Calculated properties

formula; symmetry; case; functional; remark; mean atomic volume [Å^3/atom]; expt.
ordered Sn0.5Ge0.5SSe; No. 8; -; rev-vdW-DF2; -; 23.0; -
Ga2AlB2As5; Cm; -0.5% biaxial strain in the (010) plane; r2SCAN; -; 18.7; -
MoOBr2; No. 12; ε_biax = +3.6% in the (100) plane; r2SCAN+rVV10; -; 22.3; -
ZnLiKS2; No. 119; -; PET-MAD-S 1.6 (machine-learned potential); -; 20.5; -
Sn3O4; No. 14; ε_biax = -1.5% in the (100) plane; rev-vdW-DF2; -; 16.4; -
GaZn2Y3; No. 164; -; r2SCAN; -; 22.7; -
cuprite Cu2O; -; -; PET-OMAD-S (machine-learned potential); -; 12.6; volume 12.97 Å³/atom (diffraction)
Al4NiGd2Si2; No. 139; -; PET-OMat-S (machine-learned potential); -; 18.3; -
NbRu4Al3; P4/mmm; -; LAK; -; 14.3; -
CdPbF4; No. 123; at a pressure of 15 GPa; r2SCAN; -; 13.3; -
Y3CuAg2Al3; P-62m; -; PBEsol; -; 20.0; -
ordered Cd0.6Zn0.4Te; No. 8; ε_biax = +0.8% in the (100) plane; r2SCAN; -; 32.7; -
AgAlZrSe4; I-4; -; PBEsol; -; 26.7; -
Bi2Zn; No. 191; -; PBEsol+SOC; -; 28.1; -
BeZn4Se2Te3; R3m; -; HSE06; -; 25.3; -
Cu3SbTe4; No. 215; -; PBEsol; -; 27.1; -
InAu2Zr3; No. 123; uniaxial strain ∥ [001]: +2%; PET-MAD-S 1.6 (machine-learned potential); -; 20.4; -
C11b Cr2Al; I4/mmm; -; HSE06; -; 12.2; -
ZnSrSi2O6; No. 148; -; r2SCAN+D3(BJ)-ATM; -; 12.0; -
Y8C2BiAs3; No. 38; -; r2SCAN; -; 24.1; -
NbCs2I6; No. 225; ε_biax = -2.4% in the (110) plane; PET-OMAD-S (machine-learned potential); -; 39.0; -
MgPb2SnS4; C2/m; -; PBEsol; -; 23.2; -
Sc5Sb4Se; I4/m; -0.75% uniaxial strain along [100]; PBEsol; -; 23.4; -
PS2; No. 12; -; rev-vdW-DF2; -; 19.1; -
LuLaCl2Br4; No. 5; -; HSE06+D3; -; 37.1; -
B2 RhGa; Pm-3m; -; SevenNet-l3i5 (machine-learned potential); -; 14.1; volume 13.55 Å³/atom (diffraction)
ordered Ba0.5Sr0.5O; No. 187; uniaxial strain ∥ [11-20]: +2%; PBEsol; -; 18.4; -
Al3Hf5; No. 140; -; r2SCAN; doubtful; 19.7; -
NbRu5Al4; P4/mmm; -; r2SCAN; -; 13.9; -
C6H4FN3; No. 43; -; r2SCAN+D3(BJ); -; 10.5; -
CsKMgPb; P21/m; -; SCAN; -; 43.9; -
SrCaPBr; No. 160; -; PBEsol; -; 28.6; -